{"formula": "beta-CuCNS", "sg": "P63mc", "case": "-3% uniaxial deformation along [11-20]", "xc": "GLLB-SC", "theoretical band gap [eV]": 3.79, "experiment": "unstrained CuCNS (P63mc): band gap = 3.6 eV"}
{"formula": "Pt2GeSi", "sg": "Pmc21", "xc": "WC", "volume [Å³/atom]": 15.8}
{"formula": "C2H9N4O4P", "sg": "Cc", "case": "under an applied pressure of 3 GPa", "xc": "r2SCAN+D4", "volume [Å³/atom]": 7.9, "experiment": "C2H9N4O4P (Cc) at ambient pressure: volume = 9.31 Å³/atom (293 K, diffraction)"}
{"formula": "Sn4PbZnSe6", "sg": "C2/m", "xc": "GGA-PBEsol", "theoretical band gap [eV]": 0.00}
{"formula": "Al2Ti2O7", "sg": "C2/c", "xc": "TM", "remark": "doubtful", "hole mass (harmonic mean over directions) [m_e]": 3.116}
{"formula": "Ag2Sb2MnS6", "sg": "C2/m", "xc": "LDA+SOC", "net magnetic moment [μB/atom]": 0.35}
{"formula": "C52H46Se4", "sg": "P-1", "xc": "rVV10", "remark": "doubtful", "mean electron effective mass [m_e]": 5.82}
{"formula": "indium monobismuthide", "sg": "P-6m2", "xc": "r²SCAN", "volume [Å³/atom]": 29.8, "experiment": "InBi (P4/nmm): volume = 29.88 Å³/atom (diffraction)"}
{"formula": "Ir10CuPd", "sg": "P-6m2", "case": "with the lattice vectors of Co10CuPd", "xc": "TM", "theoretical band gap [eV]": 0.00}
{"formula": "FeIr3", "sg": "Pm-3m", "case": "+2.25% uniaxial deformation along [110]", "xc": "PBEsol+DMFT", "largest lasting moment of a d shell in the paramagnet [μB]": 0.933, "largest instantaneous moment of a d shell [μB]": 2.086, "mass enhancement of the quasiparticles": 1.482}
{"formula": "CuBi3O6", "sg": "P2/m", "xc": "MACE-MPA-0 (machine-learned potential)", "formation energy [eV/atom]": -1.20}
{"formula": "ordered Mg0.25Cd0.75S0.75Se0.25", "sg": "Pmmm", "xc": "GGA-PBEsol", "volume [Å³/atom]": 19.9}
{"formula": "V3MnIr4", "sg": "Cmmm", "xc": "PET-OMat-S (machine-learned potential)", "lowest optical phonon at the zone centre (negative if imaginary) [cm⁻¹]": 40.22}
{"formula": "NdNb2Al4", "sg": "I4/mmm", "xc": "PBEsol+U", "theoretical band gap [eV]": 0.00}
{"formula": "Ca2FeIr4Ge3", "sg": "P-4m2", "xc": "r²SCAN", "density of states within about 0.2 eV of the Fermi level [states/eV per atom]": 0.477, "spin polarisation near the Fermi level [%]": -27.99, "largest spin moment on one atom [μB]": 3.177}
{"formula": "C16H10CdN4O2", "sg": "P-1", "xc": "DFT-LDA", "theoretical smallest direct gap [eV]": 2.389}